Calculated properties

According to EAM (force field), CoFe2 (space group P-3m1, trigonal) (+3% equibiaxial strain in (0001)) has an average volume per atom of 12.0 Å^3/atom. At the vdW-DF3-opt2 level, NaZn2AlS4 (space group I-42m) (remark: without LO-TO splitting) shows a top zone-centre optical mode of 437 cm⁻¹. According to HSE06, Cu3Au-type Cu3Pt (+2% [110] uniaxial strain) has a frequency of the lowest Γ-point optical mode (negative values denote imaginary frequencies) of 133.1 cm⁻¹. At the r2SCAN level, Ni2YSi2 (space group I4/mmm, tetragonal) shows an average volume per atom of 14.8 Å^3/atom. Experimentally, it has a volume of 14.97 Å³/atom (diffraction). At the PBEsol level, Ti2Ta2CN3 (space group P3m1, trigonal) shows an average volume per atom of 10.3 Å^3/atom. According to r2SCAN, PdNbZr2 (space group P4/mmm, tetragonal) has a density of electronic states g(E) within roughly 0.2 eV on either side of the Fermi level of 0.797 states/eV per atom, an average electron speed at the Fermi level of 4.115 10⁵ m/s, a ħω_p (directional average) of 5.031 eV, a Drude ħω_p (ab-plane component) of 5.447 eV, a bare c-axis plasma frequency ω_p,c of 4.072 eV and a product of resistivity and electron mean free path, averaged over directions of 9.850 10⁻¹⁶ Ω m². According to HSE06, LaLi2AgP2 (space group P-3m1, trigonal) (+1.5% [0001] uniaxial strain) (remark: doubtful: the k-points may have missed a band edge, or a crossing of bands) has a theoretical energy band gap of 0.81 eV. At the HSE06 level, Sn2Cu4Se3STe2 (space group P1, triclinic) shows a theoretical energy band gap of 0.72 eV. At the RS-DDH level, rubidium bisulfide (space group P21/m, monoclinic) (+1.5% equibiaxial strain in (010)) shows a theoretical lowest direct bandgap of 5.807 eV. According to r2SCAN, LiLaS2 (space group P-3m1) has an E_f of -2.01 eV per atom. At the r2SCAN0+SOC level, Sn3GeS6Se2 (space group P3m1, trigonal) shows a theoretical energy band gap of 1.55 eV. At the PBEsol level, antifluorite sodium monoxide shows an average volume per atom of 14.1 Å^3/atom. In the lab, Na2O (Fm-3m) shows a volume of 14.25 Å³/atom (diffraction). According to PET-OMat-S (machine-learned potential), RhNi3 (space group Pm-3m, cubic) has a frequency of the lowest Γ-point optical mode (negative values denote imaginary frequencies) of 170.4 cm⁻¹. At the PET-OMAD-S+D3(BJ) (machine-learned potential) level, Ga2SSe2 (space group Cc, monoclinic) shows a frequency of the lowest Γ-point optical mode (negative values denote imaginary frequencies) of 58.01 cm⁻¹. According to r2SCAN, V3TiC2 (space group P3m1, trigonal) has an E_f of -0.61 eV per atom. According to r2SCAN, CuLa2Si (space group Pmmm, orthorhombic) has a density of electronic states g(E) within roughly 0.2 eV on either side of the Fermi level of 0.668 states/eV per atom, a ħω_p (directional average) of 3.649 eV and a product of resistivity and electron mean free path, averaged over directions of 19.61 10⁻¹⁶ Ω m².